Crystal & Symmetry & Case & Functional & Remark & Result & measured \\
\hline
Hf$_2$SSe$_2$Te & P3m1, #156 & +1.5% uniaxial strain parallel to [11$\bar{2}$0] & BEEF-vdW & - & density of states within about 0.2 eV of the Fermi level 0.217 states/eV per atom; energy relative to the unstrained cell 1.472 meV/atom; uniaxial stress, positive in tension 1.265 GPa & - \\
cubic FeVSb & - & - & DFT-PBEsol & - & lowest optical phonon at the zone centre (negative if imaginary) 223.1 cm⁻¹; mean lattice thermal conductivity at 300 K 23.53 W/(m K); mean lattice thermal conductivity at 300 K with a single isotope of each element 23.76 W/(m K) & thermal conductivity 13 W/(m K) (half-Heusler, 298 K) \\
Na5BiF8 & C2/m & - & DFT-r2SCAN & - & formation energy -2.80 eV/atom & - \\
SnMgAg$_2$S$_3$Se & Cm, #8 & - & DFT-HSE06 & - & formation energy -0.63 eV/atom & - \\
AgCu$_5$Pt$_2$ & I4/mmm, #139 & - & DFT-r2SCAN & - & formation energy -0.08 eV/atom & - \\
AlZn$_2$MgCa & I$\bar{4}$m2, #119 & - & DFT-r2SCAN & - & lattice constant a 4.281 Å; lattice constant c 11.23 Å; density 3.583 g/cm³; mean distance to the nearest neighbour 2.697 Å & - \\
BAl3P3Sb & Amm2 & - & SOGGA & - & bulk modulus 89 GPa & - \\
V$_4$Mg$_2$CN & P$\bar{3}$m1, #164 & - & PBEsol+DMFT & - & largest lasting moment of a d shell in the paramagnet 0.251 μB; largest instantaneous moment of a d shell 1.899 μB; mass enhancement of the quasiparticles 1.334 & - \\
cadmium germanium nitride (CdGeN$_2$) & I$\bar{4}$m2, #119 & - & DFT-r2SCAN & - & density 4.333 g/cm³; mean distance to the nearest neighbour 1.818 Å; lattice constant a 3.781 Å; lattice constant c 11.42 Å; mean distance from the Ge site to its 2 nearest neighbours 1.682 Å & - \\
AlVSc$_2$N & P4/mmm, #123 & - & DFT-r2SCAN & - & volume 15.5 Å³/atom & - \\
gallium monotelluride (GaTe) & Cm, #8 & - & rVV10 & - & volume 31.6 Å³/atom & GaTe (C2/m): volume 29.94 Å³/atom (diffraction) \\
CdNaCs$_2$F$_6$ & Fm$\bar{3}$m, #225 & - & DFT-PBEsol & - & volume 17.6 Å³/atom & - \\
GaBP$_2$ & P$\bar{4}$m2, #115 & at a pressure of 8 GPa & MGGAC & - & theoretical band gap 1.07 eV & - \\
TlKS$_2$ & P$\bar{6}$m2, #187 & - & LDA (VWN) & - & theoretical smallest direct gap 1.489 eV & - \\
TaPtAl & F-43m & - & DFT-r2SCAN & - & mean electron effective mass 0.18 m_e & - \\
Be$_2$C$_3$ & Pnnm, #58 & - & DFT (LDA) & - & lowest optical phonon at the zone centre (negative if imaginary) 263.7 cm⁻¹; mean electronic relative permittivity 7.458; long-wavelength refractive index (mean over directions) 2.731 & - \\
GaLaSi & P$\bar{6}$m2, #187 & - & DFT-r2SCAN & doubtful: two programs disagree under PBEsol & mean distance to the nearest neighbour 2.702 Å; lattice constant a 4.173 Å; lattice constant c 4.472 Å; mean distance from the Ga site to its 3 nearest neighbours 2.409 Å & - \\
AgCd2GaTe4 & Pmn21 & - & DFT-r2SCAN & - & formation energy -0.45 eV/atom & - \\
SnGe$_3$Si$_6$ & Imm2, #44 & +3% biaxial strain in (100), no Poisson relaxation & BEEF-vdW & without LO-TO splitting & highest zone-center phonon frequency 442 cm-1 & - \\
hafnium(III) nitride (HfN) & P6$_3$/mmc, #194 & - & r2SCAN-L & - & density of states within about 0.2 eV of the Fermi level 0.265 states/eV per atom; mean Fermi velocity 5.126 10⁵ m/s & - \\
AlBN$_2$ & P3m1, #156 & biaxially strained by +0.5% in the (0001) plane & DFT-r2SCAN & - & energy relative to the unstrained cell 0.610 meV/atom; mean in-plane stress, positive in tension 2.844 GPa & - \\
Zn$_3$Pb$_3$Te$_5$Se & Cm, #8 & - & DFT (LDA) & - & volume 31.2 Å³/atom & - \\
AlIn$_3$As$_3$P & Pmm2, #25 & - & DFT-r2SCAN & - & highest zone-centre vibration of the computed cell 370.6 cm⁻¹; energy of mixing from In3AlP4 and In3AlAs4 in the Pmm2 structure 3.524 meV/atom & - \\
PtCuPd$_4$Fe$_2$ & Cmmm, #65 & - & DFT-PBEsol & - & lowest optical phonon at the zone centre (negative if imaginary) 55.43 cm⁻¹ & - \\
Ru$_3$Zr$_2$Hf & P4/mmm, #123 & - & DFT-HSE06 & - & volume 17.1 Å³/atom & - \\
iridium monoboride (IrB) & P6$_3$/mmc, #194 & - & SOGGA & - & formation energy -0.23 eV/atom & - \\
SrMg2TeO6 & R-3 & at 7.5 GPa & DFT-r2SCAN & - & volume 12.1 Å³/atom & - \\
MgS & F-43m & - & DFT-r2SCAN & - & volume 22.7 Å³/atom & MgS (Fm-3m): volume 17.61 Å³/atom (diffraction) \\
RuRh2Ag & P4/mmm & - & DFT-PBEsol & - & volume 14.2 Å³/atom & - \\
Co$_3$Si & P6$_3$/mmc, #194 & +2.4% uniaxial strain parallel to [0001] & DFT (LDA) & - & volume 10.0 Å³/atom & - \\
Al$_3$RuW$_2$ & P6$_3$/mmc, #194 & - & MACE-MPA-0 (machine-learned potential) & - & shear modulus (Hill average) 85.29 GPa; Young's modulus (Hill average) 227.5 GPa; elastic constant C11 321.6 GPa; elastic constant C12 158.4 GPa; elastic constant C13 181.5 GPa; elastic constant C33 380.8 GPa & - \\
cubic perovskite HgCsF$_3$ & - & biaxially strained by -2.4% in the (111) plane & PBEsol+D3(BJ) & - & energy relative to the unstrained cell 3.259 meV/atom; mean in-plane stress, positive in tension -1.169 GPa & - \\